First-principles data

Compound	Space group	Case	Functional	Remark	Result	experiment
cubic Ge5C3	No. 215	-	PET-OMat-S (machine-learned potential)	-	atomic volume 15 Å³ per atom	-
SnSiGeO6	P2	-	LDA	-	atomic volume 17 Å³ per atom	-
orthorhombic ZnAgZr4	No. 65	-	PBE	-	atomic volume 21 Å³ per atom	-
GaSb	-	-	PBE	-	G_Hill 29.07 GPa; Young's modulus (Voigt–Reuss–Hill average) 71.75 GPa; C11 72.93 GPa; C12 30.99 GPa; C44 36.17 GPa	shear modulus 34.2 GPa (isotropic average of measured elastic constants), Young's modulus 85 GPa (polycrystal, 298 K), C11 88.39 GPa (298 K, ultrasonic wave velocities), C12 40.37 GPa, C44 43.3 GPa (zincblende, single crystal)
CdHgTe2	P3m1	(11-20) surface, 4.6 Å film	PBE+D3(BJ)	doubtful: it includes the strain energy of another functional's geometry	surface energy 0.4 J m-2	-
pyrite-type CuSe2 (001) surface	-	6.1 Å film	LDA	doubtful: it includes the strain energy of another functional's geometry	surface energy 0.4 J m-2	-
hexagonal GaTe	No. 194	ultrathin sheet, 2 layers	PBE+D3(BJ)	-	energy of cleavage 0.3 J m-2	-
monoclinic scheelite BiVO4	-	Sn_Bi, 1 in 4	r2SCAN	-	total magnetic moment per cell 0.997 μ_B; largest on-site spin moment 0.314 μ_B	-
cubic La3GaBr3	No. 221	-	PBE	-	average DOS within approximately ±0.4 eV of the Fermi level 0.288 states/eV per atom	-
alpha-Pt2Si	-	Pt_Si^{0}, 24-atom cell, Pt-rich	PBE	doubtful: it includes the strain energy of another functional's geometry	energy of formation 2.0 eV	-
triclinic ZrSnGeSiO8	No. 2	-	r2SCAN	-	atomic volume 10 Å³ per atom	-
trigonal TaWMoP3	No. 156	Ta_i^{0}, 24-atom cell, from the pure elements	r2SCAN	-	energy of formation 6.9 eV	-